* tetragonal ordered BaHf0.5Zr0.5O3 (P4/mmm, No. 123), -2.4% biaxial strain parallel to (110), zero out-of-plane strain: DFT-PBEsol average nearest-neighbour interatomic distance 2.208 Å, min. Ba–1NN distance 2.874 Å, d_max from Ba to its first coordination shell 2.944 Å
* orthorhombic ordered Mg0.6Zn0.4O (Immm, No. 71): PBE+D3(BJ) formation energy -2.4 eV atom⁻¹
* monoclinic Sr2CaTeO6 (C2/m, No. 12): DFT-PBE (remark: doubtful: it includes the strain energy of another functional's geometry) formation energy -2.4 eV atom⁻¹
* orthorhombic Mg2CdWTe6 (Pmmn, No. 59): DFT (LDA) DOS near EF (about ±0.4 eV) 0.513 states/eV per atom
* chalcopyrite MgSnP2: DFT-PBE average volume per atom 26 Å^3/atom
* Ag2GaAlO4 (P-6m2), +1.6% biaxial strain in the (10-10) plane: DFT-PBE cell length c 25.29 Å, mass density 6.402 g/cc, average nearest-neighbour interatomic distance 2.020 Å, min. Ag–1NN distance 2.154 Å, d_max from Ag to its first coordination shell 2.160 Å, lattice strain perpendicular to the (10-10) planes -0.911 %
* tetragonal KAlTi2O6 (P4/mmm, No. 123): DFT-PBE formation energy -2.3 eV atom⁻¹
* rhombohedral ordered PbZr0.5Ti0.5O3 (R3m, No. 160), -0.5% (0001) biaxial strain: DFT-PBE electron band mass 1.41 m_0
* tetragonal Hg3BN3 (P4/mmm, No. 123): DFT-PBEsol mass density 10.99 g/cc, average nearest-neighbour interatomic distance 1.951 Å, cell parameter a 3.358 Å, cell length c 8.771 Å, mean first-shell distance ⟨R⟩ for the Hg site 2.499 Å
* orthorhombic CrZrN2Cl (F222, No. 22): DFT-PBEsol mass density 4.605 g/cc, average nearest-neighbour interatomic distance 2.035 Å, cell parameter a 5.021 Å, lattice parameter b 5.087 Å, cell length c 11.67 Å, avg. NN distance at the Cr site (2 neighbors) 1.864 Å
* trigonal ordered Ge0.625Si0.375 (P3m1, No. 156), -2.4% [0001] uniaxial strain: DFT-PBEsol (remark: without LO-TO splitting) maximum zone-center phonon frequency (no LO-TO splitting) 474 cm^-1
* monoclinic Hf4AgZnAl6 (C2/m, No. 12), +3% shear, axes [010] and [100]: rev-vdW-DF2 DOS near EF (about ±0.4 eV) 0.545 states/eV per atom, strain energy 4.051 meV per atom, σ_shear 2.464 GPa
* rhombohedral ordered AlP0.6As0.4 (R3m, No. 160): DFT-PBEsol electron band mass 0.32 m_0
* hexagonal silicon carbide (SiC) (P-6m2, No. 187), -1% [1-100] uniaxial strain: DFT-PBEsol (remark: doubtful) direction-averaged hole mass mh (harmonic mean) 0.724 m_0; vs lab value: unstrained SiC (4H, P63mc): hole mass = 1 m_e (density-of-states)
* Sb2Te3 (C2/c), at 2 GPa: DFT (LDA) (remark: doubtful: it includes the strain energy of another functional's geometry) enthalpy with the R-3m phase taken as zero 87.19 meV per atom
* trigonal Hg3S2Se (P3m1, No. 156), pressure: 6 GPa: DFT-PBE lowest zone-center optical phonon frequency (negative if imaginary) 10.17 cm^-1
* tetragonal niobium digermanide (NbGe2) (I4/mmm, No. 139): DFT-PBE calculated Eg 0.0 eV; vs lab value: NbGe2 (CrSi2 type, P6222): band gap = 0 eV (metallic, no gap)
* Cr3Si-type Nb3Pt: WC average volume per atom 17 Å^3/atom; vs lab value: volume = 16.96 Å³/atom (diffraction)
* 2H-barium manganite (P63/mmc, No. 194): rSCAN (remark: not the ground state; doubtful: it includes the strain energy of another functional's geometry) formation energy -2.6 eV atom⁻¹
* hexagonal molybdenum diboride (MoB2) (P63/mmc, No. 194), uniaxial [1-100] strain of +2.25%, laterally clamped: DFT-PBEsol calculated Eg 0.0 eV; vs lab value: unstrained MoB2 (hexagonal, P6/mmm): band gap = 0 eV (metallic, no gap)
* tetragonal ferrous chloride (FeCl2) (P42/mnm, No. 136), -0.8% (001) biaxial strain: DFT-PBE (remark: not the ground state) cell parameter a 5.898 Å, cell length c 3.603 Å, mass density 3.359 g/cc, average nearest-neighbour interatomic distance 2.448 Å, min. Cl–1NN distance 2.448 Å, d_max from Cl to its first coordination shell 2.513 Å; vs lab value: unstrained FeCl2 (lawrencite, R-3m): density = 3.16 g/cm³ (specific gravity)
* cubic copper(I) fluoride (CuF) (Fm-3m, No. 225): PET-OMAD-S (machine-learned potential) (remark: doubtful: the cell is unstable against strain in DFT) single-crystal elastic constant C11 74.47 GPa, single-crystal elastic constant C12 112.6 GPa, single-crystal elastic constant C44 -24.60 GPa
* rhombohedral CaZnC2O6 (R-3, No. 148): DFT-PBEsol direction-averaged hole mass mh (harmonic mean) 2.176 m_0
* orthorhombic Nb3V2CN4 (Amm2, No. 38), +4.5% biaxial strain parallel to (010), zero out-of-plane strain: DFT-r2SCAN DOS near EF (about ±0.2 eV) 0.430 states/eV per atom, strain energy 91.85 meV per atom, average in-plane normal stress (+ tensile, − compressive) 29.58 GPa